DFT results

According to AM05, CuAlSiO4 (#24) (at a pressure of 3 GPa) has a calculated lowest direct bandgap of 1.199 eV.
According to PBE, ScNi6AsP3 (P-6m2) has a formation energy from the elements of -0.60 eV per atom.
At the PBEsol level, BaCa2Ti3O9 (#65) ((100) in-plane biaxial strain of +1.5%, no out-of-plane cell relaxation) shows an E_strain of 6.469 meV/atom and an average of the two in-plane principal stresses (tension taken as positive) of 6.126 GPa.
At the PBE level, ordered Sn0.25Ge0.25Si0.5O2 (#5) ((001) biaxial strain, ε = -3%) shows an E_strain of 3.663 meV/atom and an average of the two in-plane principal stresses (tension taken as positive) of -1.238 GPa.
According to revPBE, ordered InTe0.25Se0.5S0.25 (#8) has an electron band mass of 0.59 m_0.
At the PBE level, Rb2FBr (#127) (at a pressure of 8 GPa) shows a lowest zone-center optical phonon frequency (negative if imaginary) of -45.71 cm^-1 and an orientationally averaged electronic relative permittivity εr,∞ of 2.800.
According to MACE-MPA-0 (machine-learned potential), CsInS2 (I4/mcm) (remark: without LO-TO splitting) has an ω_max(Γ) of 308 cm^-1.
According to PBEsol, TaNbRu2 (P4/mmm) has a density of states within about 0.2 eV of the Fermi energy of 0.877 states/eV per atom, a Fermi-surface average of vF of 3.953 10⁵ m/s, a G_Hill of 87.31 GPa, an E_Hill of 235.0 GPa, an elastic stiffness constant C11 of 417.6 GPa and an elastic stiffness constant C12 of 152.6 GPa.
According to r2SCAN, Mg5ZnO6 (#123) has an elastic stiffness constant C33 of 301.6 GPa and an elastic stiffness constant C44 of 143.6 GPa.
As measured, FeCl2 (hexagonal, R-3m) has an ordered moment of 4.4 μB (for Fe, neutron diffraction). According to rev-vdW-DF2, FeCl2 (#12) (remark: not the ground state) has a largest on-site spin moment of 3.442 Bohr magnetons.
According to PBE, MnFePtCo5 (#47) (uniaxial strain ∥ [010]: -2%) has an atomic volume of 11.9 Å³/atom.
At the PBE level, Mn6Ga2CN (#123) (uniaxial strain ∥ [001]: -1.5%) shows a unit cell dimension a of 3.802 Å, a lattice parameter c of 7.468 Å, a ρ of 7.615 g/cm^3, an average nearest-neighbor distance of 2.034 Å, a minimum first-shell distance around Mn of 1.852 Å and a d_max from Mn to its first coordination shell of 1.901 Å.
According to rVV10, ordered Mo0.5W0.5Te2 (#187) has an atomic volume of 26.6 Å³/atom.
In the lab, PbS (Fm-3m) shows a bulk modulus of 52.88 GPa (galena, 298 K). According to PBE, galena (PbS) (#225) (starting from the halite prototype) has a bulk elastic modulus of 55 GPa.
According to r2SCAN+D3(BJ), TiPt3SSe7 (#6) (at a pressure of 3 GPa) has an atomic volume of 19.8 Å³/atom.
At the HSE06@PBE level, ordered Mg0.5Hg0.5I2 (#115) ((001) biaxial strain, ε = +1.5%) shows a calculated lowest direct bandgap of 2.648 eV.
As measured, GaAs (cubic, F-43m) at ambient pressure has a density of 5307 kg/m³ (single crystal). According to rVV10, GaAs (#107) (at a pressure of 1.5 GPa) has a ρ of 5.654 g/cm^3, an average nearest-neighbor distance of 2.515 Å and an average As-site bond length (3 nearest neighbors) of 2.614 Å.
According to RPBE, C15 CaPd2 (Fd-3m) has a density of states within about 0.2 eV of the Fermi energy of 0.554 states/eV per atom.
According to LDA, Rb4Ca3CdCl12 (#229) (uniaxial strain ∥ [001]: +0.75%) has a calculated energy gap of 4.38 eV.
When unstrained LaN (Fm-3m) is measured, the volume is 18.30 Å³/atom (diffraction). According to LDA, rock salt LaN (#225) (uniaxial strain ∥ [001]: -1.2%) has an atomic volume of 17.7 Å³/atom.
Measurements on unstrained LiBGeO4 (I-4) find a refractive index of 1.6857 (at 589 nm, middle principal value). At the PBE level, LiBGeO4 (#82) (sheared by +3% between the [110] and [001] axes) shows a lowest zone-center optical phonon frequency (negative if imaginary) of 230.5 cm^-1, an orientationally averaged electronic relative permittivity εr,∞ of 3.033 and a directionally averaged long-wavelength refractive index of 1.741.
According to HSE06@PBE, AlBiO3 (#148) ((0001) biaxial strain, ε = +2.4%) has a calculated energy gap of 3.91 eV.
According to HSE03, orthorhombic YNiO3 perovskite has a calculated energy gap of 0.00 eV.
At the PBE level, SnGe2Te3 (P4/mmm) (at 6 GPa) shows an atomic volume of 26.5 Å³/atom.
In the lab, Si0.5Ge0.5 (alloy, amorphous) shows an optical gap of 1.43 eV (film, hydrogenated a-Si,Ge:H, about 50 at.% Ge, magnetron sputtered, Tauc plot). According to HSE06, ordered Si0.5Ge0.5 (#8) has a calculated energy gap of 1.09 eV.
At the PBE level, ordered HgS0.75Se0.25 (#156) shows an atomic volume of 28.0 Å³/atom.
According to PBEsol, Sn7C (#215) has an atomic volume of 29.3 Å³/atom.
At the PBE level, cubic TiS2 (Fd-3m) (+1.5% biaxial strain in the (001) plane) shows a lowest zone-center optical phonon frequency (negative if imaginary) of -97.84 cm^-1.
At the MACE-MPA-0 (machine-learned potential) level, HfWO4 (#14) (uniaxial strain ∥ [010]: +1%) shows an atomic volume of 12.6 Å³/atom.
At the PBEsol level, CoAgCu2 (C2/m) (+3% biaxial strain in the (001) plane, other dimensions held) shows a density of states within about 0.2 eV of the Fermi energy of 0.985 states/eV per atom, a Fermi-surface average of vF of 2.670 10⁵ m/s, a spin polarization near the Fermi level of -66.49 % and a largest on-site spin moment of 1.669 Bohr magnetons.
At the PET-MAD-S 1.6 (machine-learned potential) level, Ba2TiSnO6 (#38) (uniaxial strain ∥ [001]: +2.4%) shows an E_strain of 4.772 meV/atom and a uniaxial normal stress (compression negative) of 4.586 GPa.
At the PBE level, a two-dimensional structure of MoSe2 shows an average in-plane Young's modulus of the sheet of 103.6 N/m.